DFT results

Mo4S3Te5 (space group Pm), +3% biaxial strain in the (001) plane, other dimensions held by PBE+rVV10L -> computed E_gap 0.34 eV
tellurium-I by optB88-vdW -> VRH shear modulus G 25.01 GPa, VRH-averaged elastic modulus E 63.35 GPa, single-crystal elastic constant C11 66.35 GPa, single-crystal elastic constant C12 16.82 GPa, single-crystal elastic constant C13 46.28 GPa, single-crystal elastic constant C33 93.45 GPa [experiment: shear modulus = 16 GPa (trigonal), Young's modulus = 41.2 GPa (A8), C11 = 33 GPa, C12 = 9 GPa (single crystal, 293 K, ultrasonic), C13 = 25.7 GPa (single crystal), C33 = 71.7 GPa (trigonal, single crystal, 298 K)]
Al2NiRh (space group P4/mmm) by DFT-PBE -> single-crystal elastic constant C13 149.3 GPa, single-crystal elastic constant C33 225.5 GPa, single-crystal elastic constant C44 112.5 GPa
sodium arsenide (space group P63/mmc) by HSEsol -> computed E_gap 0.71 eV
SnSi3O8 (space group C2), biaxially strained by -3.6% in the (001) plane, cell otherwise fixed by HSE06@PBE -> computed E_gap 5.35 eV
PdPtFe6 (space group P4/mmm) by DFT-PBEsol -> formation energy from the elements 0.03 eV atom⁻¹
NbMo (space group Cmmm) by DFT (LDA) -> mean atomic volume 15.9 Å^3/atom
RbInPdO3 (space group Imm2) by DFT-PBEsol (remark: doubtful) -> density of electronic states g(E) within roughly 0.2 eV on either side of the Fermi level 0.209 states/eV per atom
MoTi (space group Cmmm) by DFT-PBEsol -> formation energy from the elements -0.10 eV atom⁻¹
Nb4NaO5F (space group P4/mmm) by optB88-vdW -> mean atomic volume 13.1 Å^3/atom
Ga8Ca3 (space group Immm), +2% (001) biaxial strain by DFT (r2SCAN) -> lattice constant a 4.352 Å, b lattice parameter 4.380 Å, c 25.25 Å, density ρ 4.679 g/cm³, average distance from each atom to its closest neighbor 2.711 Å, minimum first-shell coordination distance d_min of Ca 3.241 Å
Al5CuPt2IrCo (space group Pm), same cell size and shape as CoIrNi2CuAl5 by DFT-PBE -> density of electronic states g(E) within roughly 0.2 eV on either side of the Fermi level 0.300 states/eV per atom